Relaxed structures from a DFT study of interstitial Pd in BN (F-43m)

They can include metastable forms and reference structures, such as a clean host or a free molecule. Learned potentials proposed many of the starting structures, and made any amorphous part.

A periodic cell (B64N64Pd, charge +4), relaxed in DD-RSH-CAM with forces of up to 0.56 eV/Å left:
129
Lattice="-7.2194 0 7.2194 0 7.2194 7.2194 -7.2194 7.2194 0" pbc="T T T"
B -1.751 1.764 0.013
B -3.362 3.377 0.244
B -3.542 1.724 1.842
B -9 7.214 1.793
B -5.189 3.396 2.008
N -2.669 2.687 2.704
N -4.485 4.503 2.681
N -6.292 6.282 2.656
N -8.096 8.107 2.688
B -3.565 0.033 3.56
B -5.377 1.789 3.619
B -7.211 3.617 3.62
B -3.553 3.591 3.627
B -8.993 5.439 3.58
B -5.405 5.402 3.603
B -7.2 7.203 3.58
B -8.991 9.01 3.595
B -5.421 8.981 3.571
N -4.486 2.709 4.494
N -6.301 4.506 4.495
N -2.685 4.505 4.499
N -8.095 6.311 4.486
N -4.5 6.301 4.491
N -9.894 8.127 4.488
N -6.309 8.087 4.482
N -8.109 9.906 4.492
B -10.566 5.726 5.172
B -5.669 10.574 5.192
B -5.379 0.093 5.362
B -7.201 1.82 5.41
B -3.576 1.825 5.396
B -8.977 3.607 5.43
B -5.394 3.612 5.408
B -1.806 3.591 5.39
B -7.192 5.409 5.404
B -3.599 5.403 5.405
B -0.002 5.403 5.402
B -5.404 7.189 5.399
B -8.958 7.253 5.375
B -7.246 8.948 5.374
B -3.603 8.974 5.417
N -6.297 2.712 6.304
N -8.099 4.508 6.308
N -4.496 4.506 6.303
N -6.301 6.303 6.303
N -2.695 6.304 6.305
N -9.872 6.359 6.304
N -8.11 8.1 6.303
N -4.5 8.099 6.311
N -11.692 8.159 6.293
N -6.36 9.848 6.303
N -9.909 9.924 6.299
N -8.12 11.707 6.306
B -7.23 0.058 7.215
B -5.391 1.832 7.208
B -7.188 3.606 7.217
B -3.599 3.608 7.206
B -8.966 5.41 7.209
B -5.397 5.403 7.209
B -1.814 5.404 7.208
B -12.539 6.028 7.247
B -7.201 7.194 7.208
B -3.593 7.191 7.215
B -10.737 7.329 7.208
B -9.033 9.002 7.21
B -5.409 8.952 7.214
B -7.376 10.646 7.161
N -5.695 11.994 7.531
N -8.094 2.696 8.117
N -9.88 4.505 8.136
N -6.298 4.506 8.113
N -8.102 6.309 8.114
N -4.495 6.304 8.114
N -13.516 8.137 8.113
N -9.885 8.149 8.121
N -6.304 8.099 8.117
N -2.676 8.095 8.117
N -11.715 9.93 8.113
N -8.172 9.855 8.12
N -6.658 11.593 8.111
N -9.918 11.723 8.113
N -8.114 13.535 8.098
N -11.577 6.485 8.152
N -4.465 9.856 8.168
B -5.403 3.604 9.008
B -10.769 5.427 9.035
B -7.195 5.405 9.014
B -8.996 7.218 9.023
B -5.396 7.194 9.015
B -12.612 7.279 9.049
B -14.419 9.022 9.018
B -10.817 9.036 9.021
B -7.22 8.986 9.011
B -9.051 10.811 9.023
B -10.816 12.626 9.009
B -8.959 3.587 9.051
B -7.316 12.652 9.069
N -8.101 4.506 9.92
N -9.897 6.313 9.929
N -6.298 6.307 9.923
N -11.716 8.127 9.93
N -8.104 8.115 9.93
N -4.487 8.106 9.921
N -13.525 9.916 9.911
N -9.929 9.927 9.935
N -6.302 9.928 9.905
N -11.721 11.728 9.919
N -8.147 11.721 9.942
N -9.904 13.535 9.909
B -7.237 3.585 10.784
B -9 5.41 10.829
B -5.396 5.406 10.794
B -10.812 7.21 10.831
B -7.201 7.214 10.822
B -9.015 9.02 10.832
B -10.843 10.823 10.798
N -8.098 6.311 11.734
N -9.913 8.113 11.732
N -6.298 8.15 11.702
N -11.744 9.885 11.709
N -8.111 9.931 11.728
N -13.548 11.717 11.708
N -9.935 11.739 11.748
N -11.706 13.578 11.697
B -9.012 7.209 12.634
Pd -11.599 11.602 13.386
N -8.108 8.128 13.528
N -13.519 13.671 13.478
N -9.889 9.891 13.552

A periodic cell (B64N64Pd, charge +1, net moment 1 μB), relaxed in HSE06 with forces of up to 0.15 eV/Å left:
129
Lattice="-7.2194 0 7.2194 0 7.2194 7.2194 -7.2194 7.2194 0" pbc="T T T"
B -1.798 3.594 1.801
B -3.604 5.392 1.816
B -5.409 7.208 1.819
B -7.215 9.015 1.803
N -2.702 2.681 2.709
N -4.508 4.491 2.706
N -6.307 6.308 2.706
N -8.12 8.106 2.706
B -1.768 1.812 3.574
B -3.603 3.6 3.604
B -5.407 5.4 3.609
B -1.8 5.396 3.607
B -7.196 7.207 3.607
B -3.604 7.203 3.612
B -5.4 9.012 3.616
B -7.213 10.813 3.606
N -4.511 2.694 4.504
N -6.308 4.491 4.505
N -2.703 4.494 4.507
N -8.096 6.303 4.511
N -4.505 6.298 4.508
N -9.96 8.067 4.546
N -6.306 8.107 4.507
N -8.124 9.9 4.507
B -3.608 1.864 5.412
B -5.413 3.601 5.413
B -7.199 5.391 5.411
B -3.605 5.4 5.412
B -10.822 6.939 5.407
B -5.404 7.202 5.412
B -1.805 7.203 5.41
B -7.203 9.005 5.415
B -3.605 9.004 5.411
B -9.018 10.82 5.409
B -7.229 12.612 5.411
B -8.872 7.231 5.46
B -5.467 10.772 5.466
N -6.307 2.682 6.312
N -8.109 4.492 6.3
N -4.508 4.493 6.312
N -6.306 6.296 6.313
N -2.704 6.298 6.31
N -11.692 8.072 6.278
N -8.071 8.135 6.322
N -4.509 8.099 6.314
N -9.92 9.913 6.314
N -6.354 9.866 6.321
N -8.121 11.71 6.312
N -9.778 6.513 6.461
B -5.443 1.815 7.249
B -7.215 3.594 7.219
B -8.995 5.378 7.239
B -5.409 5.395 7.216
B -7.195 7.194 7.229
B -3.605 7.202 7.211
B -0.012 7.208 7.215
B -9.007 9.019 7.229
B -5.416 8.988 7.224
B -1.809 9.011 7.207
B -10.827 10.82 7.218
B -7.227 10.807 7.229
B -9.022 12.619 7.213
B -3.659 10.771 7.273
B -5.472 12.593 7.277
B -10.778 7.236 7.362
N -8.119 2.692 8.116
N -9.933 4.493 8.124
N -6.311 4.491 8.117
N -11.721 6.304 8.137
N -8.104 6.289 8.13
N -4.509 6.296 8.112
N -13.529 8.108 8.115
N -6.316 8.092 8.12
N -2.702 8.107 8.111
N -11.727 9.902 8.112
N -8.117 9.903 8.116
N -9.92 11.71 8.113
N -8.121 13.527 8.112
N -9.912 8.136 8.162
N -4.516 9.866 8.16
N -6.363 11.723 8.167
B -7.214 5.392 9.022
B -9.008 7.194 9.04
B -5.422 7.195 9.001
B -1.801 7.207 9.002
B -10.82 9.005 9.032
B -7.215 8.998 9.021
B -3.609 9.006 9.008
B -12.63 10.814 9.023
B -9.006 10.806 9.008
B -5.423 10.807 9.033
B -10.824 12.611 9.006
B -7.213 12.621 9.02
N -8.117 4.49 9.923
N -9.92 6.296 9.927
N -6.324 6.29 9.91
N -11.727 8.107 9.927
N -8.114 8.092 9.918
N -4.518 8.138 9.874
N -13.53 9.911 9.924
N -9.912 9.863 9.877
N -6.312 9.904 9.921
N -11.715 11.713 9.915
N -8.064 11.723 9.868
N -9.926 13.525 9.9
B -3.656 7.235 10.676
B -5.429 5.383 10.804
B -7.234 7.196 10.814
B -9.011 8.988 10.818
B -5.424 9.019 10.812
B -10.766 10.771 10.766
B -7.203 10.806 10.812
B -8.958 12.588 10.763
N -9.638 11.505 11.445
N -11.877 13.743 11.581
N -8.122 6.297 11.725
N -9.919 8.099 11.724
N -6.36 8.139 11.717
N -11.716 9.908 11.735
N -8.072 9.864 11.718
N -13.537 11.714 11.737
B -5.557 7.241 12.582
B -7.226 9.006 12.626
B -8.961 10.77 12.573
Pd -10.814 12.291 12.629
N -8.122 8.108 13.532
N -9.93 9.905 13.522
N -13.552 13.525 13.525
N -12.002 11.516 13.81

A periodic cell (B64N64Pd, charge +1, net moment 1 μB), relaxed in DD-RSH-CAM with forces of up to 0.14 eV/Å left:
129
Lattice="-7.2194 0 7.2194 0 7.2194 7.2194 -7.2194 7.2194 0" pbc="T T T"
B -1.798 3.594 1.801
B -3.604 5.392 1.817
B -5.409 7.208 1.819
B -7.215 9.016 1.803
N -2.702 2.681 2.709
N -4.508 4.491 2.706
N -6.307 6.308 2.706
N -8.12 8.107 2.706
B -1.766 1.814 3.571
B -3.603 3.6 3.605
B -5.407 5.4 3.609
B -1.8 5.396 3.607
B -7.196 7.207 3.607
B -3.604 7.203 3.612
B -5.4 9.013 3.616
B -7.212 10.814 3.606
N -4.511 2.694 4.504
N -6.308 4.491 4.505
N -2.703 4.494 4.507
N -8.096 6.303 4.511
N -4.505 6.298 4.508
N -9.961 8.066 4.547
N -6.306 8.107 4.507
N -8.123 9.901 4.507
B -3.607 1.863 5.412
B -5.412 3.601 5.414
B -7.199 5.392 5.411
B -3.605 5.4 5.412
B -10.822 6.943 5.407
B -5.403 7.202 5.412
B -1.805 7.203 5.411
B -7.203 9.004 5.416
B -3.605 9.005 5.411
B -9.018 10.82 5.408
B -7.229 12.612 5.411
B -8.871 7.231 5.461
B -5.469 10.772 5.47
N -6.307 2.683 6.312
N -8.109 4.492 6.299
N -4.508 4.494 6.312
N -6.306 6.296 6.313
N -2.704 6.298 6.31
N -11.691 8.071 6.277
N -8.072 8.134 6.321
N -4.509 8.098 6.314
N -9.92 9.913 6.314
N -6.355 9.865 6.321
N -8.121 11.71 6.312
N -9.782 6.515 6.457
B -7.216 3.595 7.219
B -8.996 5.378 7.238
B -5.409 5.396 7.216
B -7.194 7.193 7.228
B -3.605 7.202 7.211
B -0.013 7.208 7.215
B -9.008 9.019 7.229
B -5.416 8.987 7.224
B -1.809 9.012 7.207
B -10.827 10.82 7.218
B -7.228 10.807 7.23
B -9.022 12.619 7.213
B -5.446 1.817 7.251
B -3.663 10.771 7.274
B -5.472 12.59 7.277
B -10.777 7.236 7.362
N -8.119 2.692 8.116
N -9.934 4.493 8.124
N -6.311 4.491 8.117
N -11.721 6.304 8.138
N -8.105 6.289 8.129
N -4.509 6.297 8.111
N -13.529 8.109 8.115
N -6.316 8.092 8.12
N -2.702 8.108 8.111
N -11.727 9.902 8.112
N -8.117 9.903 8.116
N -9.92 11.71 8.112
N -8.121 13.527 8.112
N -9.913 8.136 8.162
N -4.515 9.865 8.161
N -6.363 11.724 8.167
B -7.214 5.392 9.022
B -9.008 7.194 9.041
B -5.422 7.195 9.001
B -1.801 7.207 9.002
B -10.819 9.004 9.031
B -7.215 8.998 9.021
B -3.61 9.006 9.009
B -12.63 10.814 9.024
B -9.005 10.806 9.008
B -5.423 10.807 9.034
B -10.824 12.612 9.006
B -7.213 12.62 9.02
N -8.117 4.49 9.923
N -9.92 6.296 9.928
N -6.323 6.291 9.911
N -11.727 8.107 9.928
N -8.114 8.092 9.918
N -4.517 8.137 9.874
N -13.53 9.912 9.924
N -9.913 9.863 9.876
N -6.312 9.904 9.921
N -11.714 11.713 9.915
N -8.064 11.724 9.868
N -9.926 13.525 9.9
B -3.657 7.235 10.676
B -5.429 5.383 10.805
B -7.234 7.196 10.814
B -9.011 8.988 10.818
B -5.424 9.019 10.812
B -10.762 10.771 10.764
B -7.202 10.806 10.812
B -8.958 12.585 10.763
N -9.636 11.504 11.443
N -11.874 13.746 11.585
N -8.122 6.297 11.725
N -9.919 8.099 11.724
N -6.359 8.138 11.717
N -11.715 9.908 11.736
N -8.071 9.863 11.718
N -13.536 11.714 11.738
B -5.558 7.241 12.582
B -7.226 9.005 12.625
B -8.96 10.77 12.569
Pd -10.814 12.284 12.628
N -8.122 8.108 13.532
N -9.931 9.906 13.521
N -13.553 13.525 13.525
N -12.003 11.516 13.811

A periodic cell (B64N64Pd, charge +1, net moment 1 μB), relaxed in r2SCAN:
129
Lattice="-7.2194 0 7.2194 0 7.2194 7.2194 -7.2194 7.2194 0" pbc="T T T"
B -5.424 5.423 1.516
N -2.713 2.712 2.689
N -4.55 4.549 2.658
N -6.288 6.287 2.656
N -8.126 8.125 2.689
B -1.81 1.809 3.604
B -3.58 3.579 3.617
B -7.26 7.259 3.617
B -5.419 5.418 3.667
N -4.516 2.717 4.486
N -6.324 4.514 4.498
N -2.718 4.515 4.486
N -8.121 6.323 4.486
N -4.515 6.323 4.498
N -9.933 8.124 4.496
N -6.324 8.12 4.486
N -8.125 9.933 4.496
B -3.612 1.808 5.399
B -5.416 3.611 5.406
B -1.809 3.612 5.399
B -7.228 5.422 5.405
B -3.611 5.416 5.406
B -9.03 7.226 5.4
B -5.423 7.227 5.406
B -7.227 9.03 5.4
N -6.323 2.716 6.295
N -8.123 4.516 6.295
N -4.518 4.517 6.297
N -9.925 6.311 6.297
N -6.322 6.321 6.296
N -2.716 6.322 6.295
N -11.747 8.133 6.297
N -8.125 8.125 6.295
N -4.516 8.122 6.295
N -9.933 9.932 6.294
N -6.312 9.924 6.297
N -8.134 11.746 6.297
B -5.418 1.824 7.197
B -7.222 3.617 7.206
B -3.616 3.615 7.2
B -9.015 5.42 7.198
B -5.42 5.419 7.205
B -1.825 5.418 7.197
B -10.811 7.247 7.185
B -7.223 7.222 7.201
B -3.617 7.221 7.206
B -9.029 9.028 7.196
B -5.421 9.014 7.198
B -7.248 10.81 7.185
N -8.123 2.715 8.111
N -9.911 4.521 8.108
N -6.32 4.518 8.102
N -8.122 6.323 8.1
N -4.519 6.319 8.102
N -13.537 8.148 8.108
N -9.919 8.14 8.094
N -6.324 8.121 8.1
N -2.716 8.122 8.111
N -11.735 9.937 8.1
N -8.14 9.918 8.094
N -4.522 9.91 8.108
N -9.937 11.734 8.1
N -8.148 13.536 8.108
N -11.585 6.473 8.322
N -6.473 11.584 8.322
B -7.223 1.828 9.013
B -9.011 3.615 9.013
B -5.418 3.62 9.008
B -7.219 5.42 9.008
B -3.62 5.418 9.008
B -10.687 5.465 9.042
B -9.011 7.235 9.001
B -5.421 7.218 9.008
B -1.829 7.222 9.013
B -12.591 7.373 9.04
B -10.823 9.048 9.001
B -7.236 9.01 9.001
B -3.616 9.01 9.013
B -5.466 10.686 9.041
B -9.048 10.822 9.001
B -7.373 12.591 9.041
N -8.12 4.517 9.911
N -9.885 6.33 9.943
N -6.324 6.323 9.903
N -8.131 8.13 9.896
N -4.517 8.119 9.911
N -11.728 8.173 9.943
N -13.541 9.938 9.911
N -9.928 9.927 9.896
N -6.33 9.884 9.943
N -11.734 11.734 9.903
N -8.174 11.727 9.943
N -9.939 13.54 9.911
B -7.216 3.622 10.817
B -9.017 5.422 10.813
B -5.42 5.419 10.809
B -10.822 7.236 10.825
B -7.232 7.232 10.793
B -3.623 7.216 10.817
B -12.635 9.041 10.812
B -9.029 9.029 10.805
B -5.423 9.016 10.813
B -10.826 10.825 10.793
B -7.237 10.821 10.825
B -9.042 12.635 10.813
N -8.169 6.33 11.67
N -9.932 8.126 11.709
N -6.331 8.168 11.67
N -11.728 9.889 11.67
N -8.127 9.931 11.709
N -13.533 11.744 11.708
N -9.89 11.727 11.67
N -11.745 13.532 11.708
B -7.281 5.474 12.579
B -9.042 7.237 12.613
B -5.475 7.281 12.58
B -10.821 9.016 12.613
B -7.237 9.041 12.612
B -12.584 10.776 12.58
B -9.017 10.82 12.613
B -10.778 12.583 12.579
N -11.454 11.452 13.317
N -13.825 13.825 13.317
N -8.178 8.178 13.527
N -9.88 9.879 13.527
Pd -12.639 12.638 14.086
B -7.285 7.285 14.399
B -9.029 9.028 14.424
B -10.774 10.773 14.399

A periodic cell (B64N64Pd, charge -1, net moment 1 μB), relaxed in r2SCAN with forces of up to 0.38 eV/Å left:
129
Lattice="-7.2194 0 7.2194 0 7.2194 7.2194 -7.2194 7.2194 0" pbc="T T T"
B -1.85 0.047 1.821
B -3.574 1.767 1.808
B -7.422 5.695 2.026
N -2.699 2.705 2.714
N -4.523 4.5 2.684
N -8.129 8.151 2.729
N -6.319 6.428 2.815
B -5.409 1.787 3.623
B -7.197 3.615 3.597
B -3.608 3.608 3.609
B -9.023 5.409 3.622
B -5.419 5.422 3.61
B -10.833 7.208 3.63
B -9.024 9.035 3.626
B -7.215 7.267 3.663
N -4.504 2.706 4.514
N -6.307 4.514 4.508
N -2.699 4.505 4.511
N -8.119 6.324 4.529
N -4.495 6.307 4.505
N -9.926 8.12 4.525
N -6.304 8.125 4.52
N -8.113 9.927 4.519
B -7.215 1.817 5.402
B -8.991 3.593 5.399
B -5.404 3.608 5.413
B -7.213 5.413 5.415
B -3.596 5.409 5.411
B -9.024 7.208 5.43
B -5.398 7.207 5.407
B -10.828 9.024 5.424
B -7.202 8.988 5.391
B -9.014 10.828 5.424
N -6.289 9.822 6.234
N -6.309 2.712 6.314
N -8.106 4.505 6.313
N -4.5 4.51 6.316
N -9.91 6.303 6.324
N -6.303 6.308 6.314
N -2.693 6.309 6.31
N -11.73 8.136 6.325
N -8.115 8.104 6.313
N -4.481 8.088 6.299
N -9.92 9.925 6.318
N -8.098 11.722 6.338
B -7.227 10.621 7.147
B -7.282 0.079 7.204
B -9.008 1.801 7.213
B -7.21 3.607 7.221
B -9.014 5.404 7.22
B -5.402 5.409 7.221
B -7.21 7.208 7.218
B -3.591 7.207 7.22
B -12.627 9.027 7.225
B -9.029 9.001 7.222
B -5.373 8.972 7.198
B -10.816 10.827 7.222
B -9.019 12.645 7.239
B -10.807 7.237 7.253
N -8.11 2.709 8.127
N -9.904 4.5 8.117
N -6.304 4.508 8.122
N -8.106 6.307 8.121
N -4.499 6.309 8.121
N -13.535 8.142 8.13
N -9.894 8.135 8.119
N -6.299 8.103 8.116
N -2.706 8.124 8.126
N -4.415 9.821 8.114
N -11.718 9.931 8.124
N -8.153 9.863 8.108
N -6.238 11.083 8.053
N -9.915 11.733 8.124
N -8.228 13.649 8.139
N -11.566 6.492 8.304
B -6.518 12.305 8.307
B -9.013 3.609 9.029
B -10.805 5.43 9.036
B -7.207 5.407 9.029
B -9.009 7.211 9.024
B -5.4 7.208 9.031
B -14.433 9.035 9.037
B -10.805 9.03 9.025
B -7.211 8.995 9.027
B -5.329 10.63 9.041
B -12.62 10.827 9.03
B -9.001 10.834 9.014
B -10.819 12.633 9.034
B -12.601 7.269 9.066
N -8.107 4.505 9.93
N -9.892 6.304 9.946
N -6.305 6.308 9.927
N -8.109 8.106 9.92
N -4.498 8.104 9.937
N -11.709 8.154 9.949
N -13.524 9.93 9.933
N -9.897 9.926 9.912
N -11.716 11.725 9.926
N -9.935 13.543 9.941
N -6.295 9.865 9.964
N -8.143 11.754 9.959
B -9.016 5.412 10.826
B -10.809 7.216 10.826
B -7.212 7.215 10.822
B -12.61 9.018 10.823
B -9.002 9.02 10.817
B -14.423 10.83 10.841
B -10.797 10.815 10.811
B -12.619 12.628 10.84
N -8.144 6.31 11.698
N -9.905 8.11 11.715
N -6.31 8.146 11.701
N -11.697 9.873 11.677
N -8.098 9.928 11.71
N -13.512 11.729 11.738
N -9.872 11.722 11.689
N -11.731 13.522 11.737
B -7.247 5.45 12.623
B -9.019 7.224 12.625
B -5.451 7.256 12.63
B -10.791 8.996 12.616
B -12.562 10.752 12.59
B -10.767 12.573 12.61
N -11.431 11.435 13.319
N -13.78 13.79 13.373
N -8.156 8.173 13.527
N -9.848 9.862 13.522
Pd -12.551 12.655 14.211
B -10.738 10.747 14.404
